Computed values

Compound & Space group & System & Theory & Remark & Result & experiment \\
\hline
cubic strontium tin oxide & Pm-3m, cubic & - & optB88-vdW & - & atomic volume 14.0 A^3/atom & SrSnO3 (Pnma): volume 13.07 Å³/atom (diffraction) \\
nickelous bromide (NiBr$_{2}$) & - & two-dimensional structure, on the lattice of NiCl2 & PBEsol & - & magnetic moment 0.67 μ_B/atom & - \\
ordered In$_{0.5}$Ga$_{0.5}$P & P-4m2, tetragonal & on the lattice of InGaAs2 & PBE & - & bulk modulus K 31 GPa & - \\
Au$_{3}$In$_{3}$N$_{2}$Sb$_{2}$ & P4mm, tetragonal & - & LDA & - & DOS within ~0.2 eV of E$_{F}$ 0.421 states/eV per atom & - \\
ordered CrSe$_{0.5}$Te$_{0.5}$ & Amm2, orthorhombic & -1.5% biaxial strain in the (100) plane & PBEsol & - & DOS within ~0.4 eV of E$_{F}$ 0.694 states/eV per atom; max. atomic spin moment m$_{s}$ 3.097 Bohr magnetons; energy difference ΔE with respect to the unstrained lattice 2.017 meV atom⁻¹; average in-plane stress (σ$_{xx}$ + σ$_{yy}$)/2 (tensile > 0) -1.052 GPa & - \\
CuPt-ordered GaAs$_{0.5}$Sb$_{0.5}$ & - & - & RPBE & - & calculated electronic band gap 0.00 eV & GaAs0.5Sb0.5 (alloy, F-43m): band gap 0.81 eV \\
K$_{2}$TaNbO$_{6}$ & R3m, rhombohedral & - & RPBE & doubtful & hole effective mass (harmonic mean over directions) 1.683 m₀ & - \\
BaPbTi$_{2}$O$_{6}$ & P4mm, tetragonal & - & PBE & - & atomic volume 13.5 A^3/atom & - \\